We ran PET-OMat-S (machine-learned potential) on Al4NPAs2 in R3m and found that its bulk modulus B_0 is 81 GPa. As measured, InS (Pnnm) has a smallest direct gap of 2.45 eV (single crystal, 290 K, electroreflectance). We ran DFT (LDA) on InS in R3m and found that its theoretical minimum direct energy gap is 0.662 eV. When In3BP4 in Pm is calculated with HSE06@PBE, the theoretical minimum direct energy gap is 0.786 eV. We ran SevenNet-0 (machine-learned potential) on NbSiC2 in P63mc (remark: without LO-TO splitting) and found that its ω_max(Γ) is 790 cm-1. When CsRbSnI6 in F-43m is calculated with PET-OMat-S (machine-learned potential), the shear modulus (VRH average) is 3.95 GPa, the Young's modulus (Voigt–Reuss–Hill average) is 10.41 GPa, the C11 is 12.82 GPa, the C12 is 7.97 GPa, the C44 is 5.47 GPa and the Poisson's ratio (Voigt–Reuss–Hill average) is 0.319. We ran DFT (r2SCAN) on MgSnGe2N4 in Cm (at 20 GPa) and found that its V/N is 11.7 Å³/atom. When B3N2P in P3m1 is calculated with DFT (LDA), the theoretical band gap is 0.00 eV. We ran HSE06@PBE on Mg3Zn5O8 in Cm and found that its theoretical minimum direct energy gap is 3.389 eV. We ran DFT-PBE on an ultrathin sheet of SnGeBi4Te8 (in-plane uniaxial ε = +3%, ⊥ shortest lattice translation, other dimensions kept constant) and found that its valence band maximum below the vacuum level is 5.07 eV. We ran HSE06@PBE on SnHfSi2O8 in C2 (in the SnGeSi2O8 lattice) and found that its theoretical band gap is 5.18 eV. We ran DFT (r2SCAN) on ScTaO4 in P-4m2 (in the YTaO4 lattice) and found that its theoretical band gap is 3.02 eV. When In2NAs in Cm is calculated with DFT-PBEsol, the heat of formation is 0.06 eV/atom. When K3TaNb2O9 in Cm (biaxial ε_∥ = +2%, (001) plane) is calculated with DFT-PBEsol, the d_max from O to its first coordination shell is 2.211 Å and the perpendicular strain ε_⊥ along the (001) normal is -1.555 %. We ran DFT-PBEsol on B4AlNP4 in R3m and found that its lowest optical-branch frequency at the BZ center (negative for an imaginary mode) is 122.7 cm-1, its relative permittivity ε_r (electronic contribution, averaged over directions) is 8.570 and its n_∞ (orientational average) is 2.927. When Sr2ZrTiO6 in P4mm is calculated with optB86b-vdW (remark: doubtful: it includes the strain energy of another functional's geometry), the energy per atom referenced to the P4/mmm structure is -2.03 meV atom⁻¹. We ran r2SCAN+rVV10 on Pt5PdGe2Si in Amm2 and found that its mean density of states in a window of roughly ±0.2 eV centred on E_F is 0.198 states/eV per atom.